P2O3 (P21) was studied in r2SCAN+rVV10, where its cell volume per atom equals 14 Å^3/atom. As measured, P2O3 (P21/m) has a volume of 16.60 Å³/atom (diffraction). Bi₂NiO₆ (P4₂/mnm) was studied in r2SCAN+U, where its cell volume per atom equals 13 Å^3/atom. SrAg2GeSi (I4mm) was studied in DFT-r2SCAN, where its cell volume per atom equals 21 Å^3/atom. Within r2SCAN+rVV10, a random solid solution of V₀.₂₅Cd₀.₇₅S (P6₃mc) is found to have a cell volume per atom of 24 Å^3/atom. Nb14S5 (Pnma) was studied in DFT-r2SCAN, where its cell volume per atom equals 16 Å^3/atom. When it is measured, the volume is 16.24 Å³/atom (diffraction). Within r2SCAN+rVV10, Sb₂AsSe (Cm) is found to have a cell volume per atom of 26 Å^3/atom. A random solid solution of B₀.₀₃₁Al₀.₉₆₉As (F-43m) was studied in DFT-r2SCAN, where its cell volume per atom equals 23 Å^3/atom. A random solid solution of Y₀.₆₂₅Gd₀.₃₇₅VO₃ (Pnma) was studied in r2SCAN+U, where its cell volume per atom equals 11 Å^3/atom. Within DFT-r2SCAN, Sc₄N₃ (R-3m) is found to have a cell volume per atom of 13 Å^3/atom. CaCdSn2Se4 (P2/m) was studied in r2SCAN+rVV10, where its cell volume per atom equals 26 Å^3/atom. LaSbOTe2 (P4/nmm) was studied in r2SCAN+rVV10, where its cell volume per atom equals 28 Å^3/atom. Within r2SCAN+rVV10, BaSn₂As₂ (R-3m) is found to have a cell volume per atom of 29 Å^3/atom.